Simulation summary

crystal  symmetry  system  theory  remark  result  observed
Pd2Au5AgHg  Cm  -  SOGGA  -  density of states within about 0.4 eV of the Fermi level 0.343 states/eV per atom; energy of mixing from Pd2Au5Ag2 and Pd2Au5Hg2 in the C2/m structure 1.531 meV/atom  -
V₃Se₄  C2/m, no. 12  -  GGA-PBEsol  not the ground state  volume 17.1 Å³ per atom  volume = 18.24 Å³/atom (diffraction)
MnNi₂Al₃ (110) surface  P4/mmm, no. 123  film thickness 5.9 Å  optPBE-vdW  doubtful: it includes the strain energy of another functional's geometry  surface energy 1.74 J/m²  -
CrCo₅  C2/m, no. 12  -  MEAM (force field)  -  shear modulus (Hill average) 71.47 GPa; Young's modulus (Hill average) 191.2 GPa; Poisson's ratio (Hill average) 0.338; longitudinal speed of sound in a polycrystal 5.805 km/s; transverse speed of sound in a polycrystal 2.875 km/s; elastic Debye temperature 430.7 K  -
CsCoF₃ (112̄0) surface  P6₃/mmc, no. 194  film thickness 6.2 Å  r2SCAN+rVV10  -  computed band gap 1.36 eV  -
Sc₃AsSe₂  C2/m, no. 12  -  r²SCAN  -  density of states within about 0.4 eV of the Fermi level 0.479 states/eV per atom  -
AlNbO₄ (aluminum niobate)  P2₁2₁2, no. 18  -  HSE  -  volume 10.1 Å³ per atom  -
Sc3AsS2  C2/m  -  r2SCAN+rVV10  -  computed band gap 0.00 eV  -
Ba₃YNb₂O₉  P3̄m1, no. 164  neutral Yᵢ, supercell of 30 atoms  GGA-PBEsol  -  density of states within about 0.4 eV of the Fermi level 0.293 states/eV per atom  -
Sr₂HfS₄ (100) surface  Pbam, no. 55  film thickness 7.3 Å  optPBE-vdW  -  ionization energy 5.01 eV  -
NbAs₂ (niobium diarsenide)  C2/m, no. 12  Mn_Nb, 1 in every 16 substituted  PBEsol0  -  computed gap between filled and empty levels 0.000 eV; net spin moment of the cell 2 μB; largest spin moment on one atom 3.803 μB  -
InPb₂I₅  Fmmm, no. 69  neutral V_I (14-fold site), 32-atom supercell, referenced to the pure elements  DFT-LDA  -  formation energy 2.46 eV  -